With PBEsol, we obtain for Ag$_2$AsOF$_5$ in Imm2 (under biaxial strain of +2% in the (001) plane, other dimensions fixed) a median optical transition energy of 9.053 eV, an energy difference ΔE with respect to the unstrained lattice of 2.399 meV/atom and a mean biaxial stress (tension positive) of 1.622 GPa.

Calculations on ZrAgGa in P63/mmc with PET-OMat-S (machine-learned potential) yield an incompressibility of 103 GPa.

Calculations on Ge$_3$Sn$_8$C in P3m1 with r²SCAN+rVV10 (remark: doubtful: it includes the strain energy of another functional's geometry) yield a ΔH$_f$ of 0.30 eV/atom.

With HSE06, we obtain for CoMnB$_2$ in Pmc2$_1$ (pressure: 6 GPa) (remark: doubtful: the cell isn't fully relaxed) a net spin moment of 1.16 μB per atom. In the lab, Co0.5Mn0.5B (alloy, Pnma) at ambient pressure shows a saturation moment per atom of 0.4245 μB (VSM).

Calculations on Ni$_4$In in Immm (using the PtNi$_4$ cell parameters) with PBEsol yield a net spin moment of 0.16 μB per atom.

Calculations on NaAlAg2Cl6 in R3 (at 6 GPa) with PBEsol yield an incompressibility of 60 GPa.

With PBEsol, we obtain for NbCrBa$_2$O$_6$ in Fm$\bar{3}$m (ε_[111] = +1.6%, uniaxial) (remark: not the ground state) a largest on-site spin moment of 2.636 μB, a magneto-crystalline anisotropy energy per atom (positive values indicate an easy axis) of -0.003 meV/atom, a MCA energy density (+ easy axis, − easy plane) of -0.038 MJ/m³, an orbital magnetic moment of the most magnetic element of -0.036 μB, an energy difference ΔE with respect to the unstrained lattice of 2.464 meV/atom and a longitudinal stress in uniaxial tension (+) or compression (−) of 4.133 GPa.

Calculations on infinite-layer NiLaO$_2$ with r2SCAN (remark: doubtful) yield an elastic constant C$_{44}$ of 47.76 GPa, a largest on-site spin moment of 0.932 μB, a Poisson's ratio from the Hill-averaged bulk and shear moduli of 0.299, a longitudinal acoustic velocity (polycrystalline average) of 5.951 km s⁻¹, an isotropic aggregate V$_S$ of 3.189 km s⁻¹ and an elastic-constant Debye temperature T$_D$ of 449.5 K.

Calculations on SrCaGeO4 in Cmcm with PBEsol yield an electron band mass of 0.41 m0.

With HSE06, we obtain for AlIn$_3$N$_3$Sb in P3m1 (remark: doubtful: it includes the strain energy of another functional's geometry) a ΔH$_f$ of -0.20 eV/atom.

Calculations on CoPu$_2$ in P$\bar{6}$2m with r2SCAN (remark: doubtful: it relaxed to a cell whose proportions differ from the given one's by over 8%) yield a V/N of 22.0 Å³/atom.

With HSE06, we obtain for InGa2AlAs4 in P-42m an elastic-constant Debye temperature T$_D$ of 330.4 K.

Calculations on HfAg$_2$MgSe$_4$ in I$\bar{4}$ with PET-OMat-S (machine-learned potential) yield a V/N of 27.9 Å³/atom.

With HSE06, we obtain for Ga$_2$Cd$_2$O$_5$ in R3m (sheared by +5.4% between the [0001] and [11$\bar{2}$0] axes) a theoretical band gap E$_g$ of 1.32 eV.

Calculations on Ge$_2$CdS$_2$Te in P$\bar{3}$m1 with r²SCANh yield a theoretical band gap E$_g$ of 0.91 eV.

Calculations on Mo$_2$VSe$_2$Te$_4$ in P3m1 (using the HfMo$_2$Se$_2$Te$_4$ cell parameters) with PBEsol yield a net spin moment of 0.12 μB per atom.

With PET-OMAD-S (machine-learned potential), we obtain for HgCu$_2$SiS$_2$TeSe in P1 (biaxially strained by -4.5% in the (001) plane) an energy difference ΔE with respect to the unstrained lattice of 19.77 meV/atom and a mean biaxial stress (tension positive) of -3.394 GPa.

With vdW-DF-C09, we obtain for InLaCa$_2$S$_4$ in Imma (Imma atomic arrangement with 62% mixed pairs) a theoretical band gap E$_g$ of 0.00 eV.

With vdW-DF2, we obtain for NiSr$_2$I in P2$_1$/m (remark: doubtful: it includes the strain energy of another functional's geometry) a ΔH$_f$ of -0.94 eV/atom.

With r2SCAN, we obtain for PdNiPt$_{10}$ in P2/m a near-Fermi-level density of states (DOS, window half-width ≈ 0.4 eV) of 0.978 states/eV per atom, a spin polarization P close to the Fermi level of -4.75 % and a largest on-site spin moment of 1.169 μB.

Calculations on Cd8Mg2SeSTe8 in P1 (at 1.5 GPa) with r2SCAN yield a unit cell dimension a of 7.780 Å, a b lattice parameter of 9.012 Å, a c-axis lattice parameter of 9.994 Å, a volumetric mass density of 5.399 g/cm3, a mean nearest-neighbor separation of 2.685 Å and a min. Se–1NN distance of 2.536 Å.

With PBEsol, we obtain for In$_5$Co$_4$Fe in P4/mmm a near-Fermi-level density of states (DOS, window half-width ≈ 0.2 eV) of 0.835 states/eV per atom, a spin polarization P close to the Fermi level of -12.42 % and a largest on-site spin moment of 2.231 μB.

Calculations on Ni$_2$Pt$_3$Co$_2$ in I4mm (ε_[110] = -1.2%, uniaxial) with HSE06 (remark: doubtful: the cell isn't fully relaxed) yield a near-Fermi-level density of states (DOS, window half-width ≈ 0.2 eV) of 0.344 states/eV per atom, a spin polarization P close to the Fermi level of -28.78 %, a largest on-site spin moment of 2.460 μB, an energy difference ΔE with respect to the unstrained lattice of -26.39 meV/atom and a longitudinal stress in uniaxial tension (+) or compression (−) of 0.052 GPa.

Calculations on AuAgMg$_2$O$_4$ in Cmmm with r2SCAN yield a ΔH$_f$ of -1.53 eV/atom.

With MN15, we obtain for Bi$_2$CaO$_6$ in P$\bar{3}$1m (biaxially strained by +0.5% in the (10$\bar{1}$0) plane) a theoretical band gap E$_g$ of 4.40 eV.

Calculations on Na2AgAuSe2 in P-6m2 with LDA yield a near-Fermi-level density of states (DOS, window half-width ≈ 0.2 eV) of 0.038 states/eV per atom.

Calculations on Al$_5$In$_2$Sb$_6$As in R3m (biaxially strained by -4.5% in the (0001) plane) with HSE06 yield a strain along the (0001) plane normal of 2.561 %.

Calculations on OsS$_2$Br$_{12}$ in C2/m (using the OsSe$_2$Br$_{12}$ cell parameters) with HSE12s yield a largest on-site spin moment of 1.461 μB.

Calculations on KRbP$_6$ in I422 with B3LYP yield a theoretical band gap E$_g$ of 2.34 eV.

Calculations on Bi8SeS5 in C2/m with rev-vdW-DF2 yield a near-Fermi-level density of states (DOS, window half-width ≈ 0.4 eV) of 0.211 states/eV per atom.

With PBEsol, we obtain for GaPd$_3$Ca$_2$ in R$\bar{3}$m a V/N of 18.3 Å³/atom.

Calculations on SrGeS$_2$ in P4/mmm with LAK yield a V/N of 25.2 Å³/atom.